Simulation summary

Y3NiIr2In3 in P-62m, hexagonal by r2SCAN meta-GGA (remark: metallic, and in good metals electrons carry most of the heat) -> ratio of bulk to shear moduli (K/G) 2.62, longitudinal sound velocity 4.20 km s⁻¹, transverse acoustic velocity 2.11 km s⁻¹, average sound velocity 2.37 km s⁻¹, ΘD 257 K, minimum lattice thermal conductivity 0.62 W m⁻¹ K⁻¹
Y2IrSi3 in Fmmm, orthorhombic by r2SCAN meta-GGA (remark: metallic, and in good metals electrons carry most of the heat) -> ratio of bulk to shear moduli (K/G) 1.58, longitudinal sound velocity 5.79 km s⁻¹, transverse acoustic velocity 3.40 km s⁻¹, average sound velocity 3.76 km s⁻¹, ΘD 417 K, minimum lattice thermal conductivity 0.97 W m⁻¹ K⁻¹
AuO in C2/m, monoclinic by r2SCAN+rVV10 -> ratio of bulk to shear moduli (K/G) 4.10, longitudinal sound velocity 2.64 km s⁻¹, transverse acoustic velocity 1.13 km s⁻¹, average sound velocity 1.28 km s⁻¹, ΘD 155 K, minimum lattice thermal conductivity 0.45 W m⁻¹ K⁻¹
Fe2Pt3Au in P4/mmm, tetragonal by r2SCAN meta-GGA (remark: metallic, and in good metals electrons carry most of the heat) -> ratio of bulk to shear moduli (K/G) 3.73, longitudinal sound velocity 4.07 km s⁻¹, transverse acoustic velocity 1.81 km s⁻¹, average sound velocity 2.04 km s⁻¹, ΘD 248 K, minimum lattice thermal conductivity 0.71 W m⁻¹ K⁻¹
Na3AlSe3 in P2_1/c, monoclinic by r2SCAN+rVV10 -> ratio of bulk to shear moduli (K/G) 2.36, longitudinal sound velocity 3.56 km s⁻¹, transverse acoustic velocity 1.85 km s⁻¹, average sound velocity 2.07 km s⁻¹, ΘD 212 K, minimum lattice thermal conductivity 0.48 W m⁻¹ K⁻¹
MgSbS2Cl in C2/m by r2SCAN+rVV10 -> ratio of bulk to shear moduli (K/G) 1.50, longitudinal sound velocity 4.52 km s⁻¹, transverse acoustic velocity 2.68 km s⁻¹, average sound velocity 2.97 km s⁻¹, ΘD 314 K, minimum lattice thermal conductivity 0.69 W m⁻¹ K⁻¹
BiNb2O6 in C2/m by r2SCAN meta-GGA (remark: metallic, and in good metals electrons carry most of the heat) -> ratio of bulk to shear moduli (K/G) 2.43, longitudinal sound velocity 5.53 km s⁻¹, transverse acoustic velocity 2.85 km s⁻¹, average sound velocity 3.19 km s⁻¹, ΘD 392 K, minimum lattice thermal conductivity 1.1 W m⁻¹ K⁻¹
CuMg5Ni2O8 in P4/mmm, tetragonal by r2SCAN+U -> ratio of bulk to shear moduli (K/G) 1.69, longitudinal sound velocity 8.17 km s⁻¹, transverse acoustic velocity 4.70 km s⁻¹, average sound velocity 5.22 km s⁻¹, ΘD 741 K, minimum lattice thermal conductivity 2.2 W m⁻¹ K⁻¹
Zr2IrGa8 in P4/mmm, tetragonal by r2SCAN meta-GGA (remark: metallic, and in good metals electrons carry most of the heat) -> ratio of bulk to shear moduli (K/G) 2.40, longitudinal sound velocity 4.65 km s⁻¹, transverse acoustic velocity 2.40 km s⁻¹, average sound velocity 2.69 km s⁻¹, ΘD 311 K, minimum lattice thermal conductivity 0.79 W m⁻¹ K⁻¹
Pd5Pt in Cmmm by r2SCAN meta-GGA (remark: metallic, and in good metals electrons carry most of the heat) -> ratio of bulk to shear moduli (K/G) 3.35, longitudinal sound velocity 4.52 km s⁻¹, transverse acoustic velocity 2.09 km s⁻¹, average sound velocity 2.35 km s⁻¹, ΘD 284 K, minimum lattice thermal conductivity 0.79 W m⁻¹ K⁻¹
Cu2AlSe2S in Cc, monoclinic by r2SCAN meta-GGA (remark: metallic, and in good metals electrons carry most of the heat) -> ratio of bulk to shear moduli (K/G) 3.13, longitudinal sound velocity 4.82 km s⁻¹, transverse acoustic velocity 2.28 km s⁻¹, average sound velocity 2.57 km s⁻¹, ΘD 281 K, minimum lattice thermal conductivity 0.71 W m⁻¹ K⁻¹
Ni5SbSe2 in I4/mmm, tetragonal by r2SCAN+rVV10 (remark: metallic, and in good metals electrons carry most of the heat) -> ratio of bulk to shear moduli (K/G) 1.73, longitudinal sound velocity 3.61 km s⁻¹, transverse acoustic velocity 2.06 km s⁻¹, average sound velocity 2.29 km s⁻¹, ΘD 275 K, minimum lattice thermal conductivity 0.70 W m⁻¹ K⁻¹
SrSnWO6 in P-31c, trigonal by r2SCAN meta-GGA -> ratio of bulk to shear moduli (K/G) 2.27, longitudinal sound velocity 4.99 km s⁻¹, transverse acoustic velocity 2.63 km s⁻¹, average sound velocity 2.94 km s⁻¹, ΘD 359 K, minimum lattice thermal conductivity 0.96 W m⁻¹ K⁻¹
Y2AuGa in Amm2, orthorhombic by r2SCAN meta-GGA (remark: metallic, and in good metals electrons carry most of the heat) -> ratio of bulk to shear moduli (K/G) 2.06, longitudinal sound velocity 4.14 km s⁻¹, transverse acoustic velocity 2.25 km s⁻¹, average sound velocity 2.51 km s⁻¹, ΘD 259 K, minimum lattice thermal conductivity 0.58 W m⁻¹ K⁻¹
TiSe2 (titanium diselenide) in R-3m, rhombohedral by r2SCAN+rVV10 (remark: metallic, and in good metals electrons carry most of the heat) -> ratio of bulk to shear moduli (K/G) 2.00, longitudinal sound velocity 3.39 km s⁻¹, transverse acoustic velocity 1.86 km s⁻¹, average sound velocity 2.07 km s⁻¹, ΘD 217 K, minimum lattice thermal conductivity 0.49 W m⁻¹ K⁻¹ [measured: TiSe2 (hexagonal layered, charge density wave state, P-3m1): Debye temperature = 220 K (ceramic, calorimetric, low-temperature heat capacity fit)]
ScZr3 in Imm2, orthorhombic by r2SCAN meta-GGA (remark: metallic, and in good metals electrons carry most of the heat) -> ratio of bulk to shear moduli (K/G) 1.79, longitudinal sound velocity 5.13 km s⁻¹, transverse acoustic velocity 2.90 km s⁻¹, average sound velocity 3.22 km s⁻¹, ΘD 335 K, minimum lattice thermal conductivity 0.74 W m⁻¹ K⁻¹